Simulation summary

Formula  Space group  System  Functional  Remark  Result  measured
hexagonal close-packed Lu  -  +2% [0001] uniaxial strain  PBEsol  -  cell parameter a 3.432 Å; lattice parameter c 5.455 Å; ρ_calc 10.44 g/cm^3; mean NN distance 3.371 Å; shortest Lu–neighbor distance in the first coordination shell 3.371 Å; distance from lutetium to the furthest atom in its first coordination sphere 3.432 Å  unstrained Lu (hcp, P63/mmc): a = 3.5, c = 5.5 Å, density 9.74 g/cm³
ordered Hg0.5Zn0.5Se  R3m  -  PBEsol  -  bulk elastic modulus 56 GPa  -
Ba2N (barium nitride)  R-3m  -  PBE  -  atomic volume 33.8 Å³/atom  volume 35.03 Å³/atom (293 K, diffraction)
CuAl  P63/mmc  -  PW91  -  atomic volume 13.9 Å³/atom  CuAl (C2/m): volume 14.03 Å³/atom (diffraction)
MgGa2GeN4  I-4  -  vdW-DF-cx  -  CBM effective mass 0.18 mₑ  -
D022 VAl3  I4/mmm  +3% [110] uniaxial strain  r2SCAN+D3(BJ)-ATM  doubtful  density of states within about 0.2 eV of the Fermi energy 0.163 states/eV per atom  -
δ-TiH2  Fm-3m  -  LDA  -  density of states within about 0.2 eV of the Fermi energy 0.566 states/eV per atom; mean Fermi velocity ⟨vF⟩ 1.950 10⁵ m/s  -
hcp Y  -  -  PBEsol  without LO-TO splitting  highest optical phonon frequency at Γ 153 cm⁻¹  -
AuCu3-type YSn3  Pm-3m  -  r2SCAN  -  electron-phonon coupling constant λ 1.279; electronic mean free path at T = 300 K 3.681 nm  -
beta-cristobalite SiO2  I-42d  +1.5% biaxial strain in the (001) plane  PBEsol  -  bulk elastic modulus 22 GPa  unstrained SiO2 (amorphous, vitreous silica): bulk modulus 37.4 GPa (298 K)
antifluorite Li2S  Fm-3m  under +4.5% shear between [110] and [001]  PBEsol  -  bulk elastic modulus 42 GPa  unstrained Li2S (Fm-3m): bulk modulus 52 GPa
ordered In0.25Ga0.75P  P-4m2  -  PET-OMAD-S (machine-learned potential)  -  single-crystal elastic constant C44 49.70 GPa; Poisson's ratio (Hill) 0.279; calculated Vickers hardness (empirical relation) 5.793 GPa; speed of sound (longitudinal, polycrystalline) 5.364 km/s; S-wave velocity of the polycrystalline material 2.969 km/s; Debye temperature from elastic constants 354.9 K  -
fluorite CaF2  -  external pressure of 4 GPa  PBE  -  hole conductivity effective mass (directional harmonic mean) 1.874 mₑ  -
BaMg2Sb2  P-3m1  at 1.5 GPa  AM05  -  calculated bandgap 0.82 eV  -
V3N (vanadium nitride)  P6_322  -  PBE  doubtful: it includes the strain energy of another functional's geometry  formation energy from the elements -0.69 eV per atom  -
MoAg  P4/nmm  -  r2SCAN  -  basal-plane ρλ 8.787 10⁻¹⁶ Ω m²; ρλ along the c-axis 10.48 10⁻¹⁶ Ω m²  -
zinc blende MgTe  -  -  PBE+D3  -  calculated bandgap 2.22 eV  band gap 3.5 eV (quoted in the Experimental column of Table 1)
PbHCl  P4/nmm  -  PBEsol  -  bulk elastic modulus 48 GPa  -
CaCN2  R-3m  external pressure of 2 GPa  PBE  -  hole conductivity effective mass (directional harmonic mean) 0.847 mₑ  -
NiAs-type NiTe  P6_3/mmc  -  PBEsol  -  atomic volume 17.7 Å³/atom  volume 18.15 Å³/atom (diffraction)
ordered In0.5Ga0.5N  P-4m2  -  LDA  -  calculated min. direct gap 0.351 eV  In0.5Ga0.5N (alloy, wurtzite, P63mc): band gap 1.75 eV (film, 295 K, optical absorption)
cubic perovskite CsCaCl3  -  -  r2SCAN  -  atomic volume 31.7 Å³/atom  -
hcp Mg  P6_3/mmc  -  EAM (force field)  without LO-TO splitting  highest optical phonon frequency at Γ 255 cm⁻¹  highest zone-centre phonon 7.23 THz (hcp, 290 K, Γ3+ mode, from force-constant fit to measured phonon data)
hexagonal ReB2  P6_3/mmc  -  LDA  -  calculated bandgap 0.00 eV  -
InN (indium nitride)  -  +3.6% (0001) biaxial strain, out-of-plane dimension fixed  PBEsol  -  mean NN distance 2.199 Å; shortest In–neighbor distance in the first coordination shell 2.199 Å; distance from indium to the furthest atom in its first coordination sphere 2.211 Å  -
B2 RuGa  Pm-3m  external pressure of 4.5 GPa  LDA  -  density of states within about 0.2 eV of the Fermi energy 0.845 states/eV per atom; mean Fermi velocity ⟨vF⟩ 5.009 10⁵ m/s; polarization-averaged intraband plasma energy 7.780 eV; product of resistivity and electron mean free path, averaged over directions 5.576 10⁻¹⁶ Ω m²  -
AlB2N3  I-4m2  +0.8% biaxial strain in the (001) plane  revPBE  doubtful  hole conductivity effective mass (directional harmonic mean) 0.792 mₑ  -
AgAl3  Pm-3m  on the lattice of CuAl3  LDA  doubtful  mean Fermi velocity ⟨vF⟩ 12.82 10⁵ m/s  -
HfZrCO  P3m1  -  PBEsol  -  formation energy from the elements -1.81 eV per atom  -
Nb-Ag-Cu-Al compound NbAgCuAl  P4mm  -  SevenNet-0 (machine-learned potential)  doubtful: it relaxed to a cell whose proportions differ from the given one's by over 8%  lowest q = 0 optical phonon frequency ν_opt (minus sign if imaginary) 133.8 cm⁻¹  -
RuCoSi  F-43m  -  PBEsol  -  bulk elastic modulus 222 GPa  -
ordered Si0.5Ge0.5  P-6m2  -  PBEsol  -  calculated bandgap 0.26 eV  Si0.5Ge0.5 (alloy, amorphous): optical gap 1.43 eV (film, hydrogenated a-Si,Ge:H, about 50 at.% Ge, magnetron sputtered, Tauc plot)